Computed values

Nb3ReS8 in P-6m2, at 1.5 GPa
functional: PBE+D3(BJ)
volume: 18 Å³ per atom

Ag2LiCl2Br in P3m1, +1.5% biaxial strain in the (0001) plane
functional: PBE
volume: 22 Å³ per atom

tetragonal TaWCu6 in P4/mmm
functional: r2SCAN
volume: 13 Å³ per atom

periclase (MgO), +2.4% biaxial strain in the (001) plane
functional: SevenNet-0 (machine-learned potential)
volume: 10 Å³ per atom
measured: unstrained MgO (Fm-3m): volume 9.34 Å³/atom (diffraction)

orthorhombic MnFePtNi in Pmmm
functional: PET-OMat-S (machine-learned potential)
volume: 13 Å³ per atom

rhombohedral Hf3Zr3AlSn in R-3
functional: r2SCAN
volume: 21 Å³ per atom

orthorhombic K4CuCrS4 in I222
functional: PET-OMat-S (machine-learned potential)
volume: 26 Å³ per atom

tetragonal BaPbO2S in P4/mmm
functional: PBE
volume: 21 Å³ per atom

W5Ni in Cmmm, at 7.5 GPa
functional: PBE
volume: 15 Å³ per atom

monoclinic GeSi2O6 in C2
functional: rigid-ion Morse (force field)
volume: 14 Å³ per atom

β-Si3N4 in P63/m, at 16 GPa
functional: PBE
volume: 10 Å³ per atom
measured: Si3N4 (P63/m) at ambient pressure: volume 10.39 Å³/atom (150 K, diffraction)

CoCuGe2 in Pmn21, -0.5% biaxial strain in the (100) plane
functional: PBEsol
volume: 13 Å³ per atom

monoclinic Si6C5Ge in Cm, -0.8% uniaxial strain along [001]
functional: PBEsol
volume: 12 Å³ per atom

monoclinic ordered Cd0.25Zn0.75O in Pm
functional: BLYP
volume: 14 Å³ per atom

anduoite (RuAs2), +1.5% uniaxial strain along [010]
functional: SevenNet-0 (machine-learned potential)
volume: 17 Å³ per atom
measured: unstrained RuAs2 (Pnnm): volume 16.61 Å³/atom (diffraction)

rhombohedral Ce2SnPbO6 in R3
functional: PBEsol
volume: 16 Å³ per atom